When ordered Ta0.25Nb0.75N (space group P-6m2, No. 187) is calculated with r²SCAN, the N(E) within ~0.2 eV of E_F is 0.176 states/eV per atom. When MnRuO4 (space group C2/m, No. 12) is calculated with PBE+U, the E_form is -1.55 eV/atom. When AlTaS4 (space group P-6m2) is calculated with r2SCAN+rVV10, the N(E) within ~0.4 eV of E_F is 0.627 states/eV per atom. In the lab, unstrained CdSe (P63mc) shows a volume of 28.05 Å³/atom (diffraction). When wurtzite CdSe (+1.5% uniaxial strain parallel to [0001]) is calculated with MACE-MPA-0 (machine-learned potential), the volume per atom is 30.5 A^3/atom. When MgSiP2 (space group P3m1, No. 156) is calculated with GGA-PBE, the N(E) within ~0.2 eV of E_F is 0.152 states/eV per atom and the avg. Fermi velocity v_F is 2.443 10⁵ m/s. We ran PET-OMat-S (machine-learned potential) on SnTiSr2O6 (space group Fm-3m, No. 225) (lattice fixed to that of Sr2ZrSnO6) (remark: without LO-TO splitting) and found that its highest Γ-point phonon frequency is 693 cm^-1. When Pt8CoFe3 (space group P2/m, No. 10) is calculated with LDA (remark: not the ground state), the N(E) within ~0.4 eV of E_F is 1.047 states/eV per atom, the spin polarization near E_F is -32.73 % and the highest spin magnetic moment among all atomic sites is 2.933 Bohr magnetons. When ZnSrOTe (space group Cmcm, No. 63) is calculated with GGA-PBEsol, the min. optical phonon freq. at Γ (imag. as negative) is -217.2 cm^-1.